HSE06 predicts that the (100) surface of Sr2HfS4 (Pbam) (14.6 Å film) has a calculated Eg^dir of 2.499 eV.

HISS predicts that a (0 1 0)-oriented surface of RbSnCl3 (rubidium tin trichloride) (Amm2, orthorhombic) (11.4 Å slab) (remark: doubtful: the cells may differ in a second way, such as a distortion that only some of them made, so their differences needn't come from the stated change) has a calculated Eg^dir of 3.426 eV.

PBEsol gives the (110) surface of Cs2SiH6 (Fm-3m) (8.9 Å film) a calculated Eg^dir of 2.323 eV.

HISS+SOC gives the barium copper cadmium sulfide Ba2Cu2Cd2S5 (C2/m, monoclinic) a calculated Eg^dir of 2.668 eV. Measurements on Ba2Cu2Cd2S5 (C2/m) find a band gap of 2.21 eV (UV-vis diffuse reflectance).

GW (G₀W₀@r2SCAN) gives Ge2Bi2Se5 (P-3m1, trigonal) a calculated Eg^dir of 0.613 eV.

BEEF-vdW gives an atomically thin sheet of ZnPS3 (R-3, rhombohedral) (4 monolayers) a calculated Eg^dir of 2.474 eV.

HSE06 gives a (0 1 0)-oriented surface of SrSiO3 (strontium metasilicate) (Pna21, orthorhombic) (22.5 Å slab) a calculated Eg^dir of 5.359 eV.

HSE06 predicts that a slab model of the (101) surface of lanthanum titanium nitride La3Ti2N6 (slab thickness of about 8 Å, indexed in the ordered cell, Ti atoms nearest the surface replaced with V) has a calculated Eg^dir of 1.540 eV.

vdW-DF gives PbO2 (lead(IV) oxide) (I4/m, tetragonal) a calculated Eg^dir of 0.497 eV.

HSE06 gives a (1 1 0)-oriented surface of CdPo (cadmium polonide) (F-43m, cubic) (14.2 Å slab) a calculated Eg^dir of 1.028 eV.

HSE06 gives Cd3Zn2SeTe4(11-20) (R3m, rhombohedral) (8.8 Å slab) a calculated Eg^dir of 2.256 eV.

HSE06+D3 predicts that an atomically thin sheet of AuPS2 (Pm, monoclinic) (3 monolayers) has a calculated Eg^dir of 1.396 eV.

HSEsol+SOC predicts that BiGaTeO6 (P312, trigonal) has a calculated Eg^dir of 2.976 eV and a directional harmonic mean hole mass ⟨1/mh*⟩⁻¹ of 0.539 m₀. As measured, it has a band gap of 3.49 eV (298 K, UV-vis diffuse reflectance).

HSE12s gives the cesium potassium iodide Cs2KI3 (P-3m1, trigonal) a calculated Eg^dir of 4.811 eV and a directional harmonic mean hole mass ⟨1/mh*⟩⁻¹ of 1.493 m₀.

r2SCAN+D3(BJ) predicts that MgB2C2 (Pnnm) has a calculated Eg^dir of 2.066 eV.

HSE12 predicts that Sr4O3F2(0 0 1) (C2/m, monoclinic) (15.3 Å slab) has a calculated Eg^dir of 4.900 eV.

HSE06 predicts that a (1 0 0)-oriented surface of calcium magnesium phosphide CaMgP (I4/mmm, tetragonal) (4.1 Å slab) has a calculated Eg^dir of 0.790 eV.

HSE06@PBE predicts that chalcopyrite silver thiogallate (I-42d, tetragonal) has a calculated Eg^dir of 2.168 eV. In the lab, AgGaS2 (I-42d) shows a band gap of 2.73 eV (chalcopyrite, 300 K).

LDA predicts that a (0 1 0)-oriented surface of rubidium beryllium chloride RbBeCl3 (Cmc21, orthorhombic) (20.6 Å slab) has a calculated Eg^dir of 4.544 eV.

vdW-DF2 predicts that a sheet of Y2GeCl2 (R-3m) (3 layers) has a calculated Eg^dir of 0.683 eV.

HSE06 predicts that a (1 0 0)-oriented surface of LaVO4 (lanthanum vanadate) (P4/nbm, tetragonal) (5.7 Å slab) has a calculated Eg^dir of 4.924 eV.

HISS+SOC gives CsSnFBr2(0 1 0) (P21/m, monoclinic) (13.1 Å slab) (remark: doubtful: the cells may differ in a second way, such as a distortion that only some of them made, so their differences needn't come from the stated change) a calculated Eg^dir of 4.182 eV.

HSEsol gives a (0 1 0)-oriented surface of CsVO3 (caesium metavanadate) (Pbcm, orthorhombic) (6.1 Å slab) a calculated Eg^dir of 4.636 eV.

HSE06 predicts that a (11-20)-oriented surface of magnesium copper phosphide MgCuP (P63mc, hexagonal) (9.9 Å slab) (remark: doubtful: the cells may differ in a second way, such as a distortion that only some of them made, so their differences needn't come from the stated change) has a calculated Eg^dir of 1.306 eV.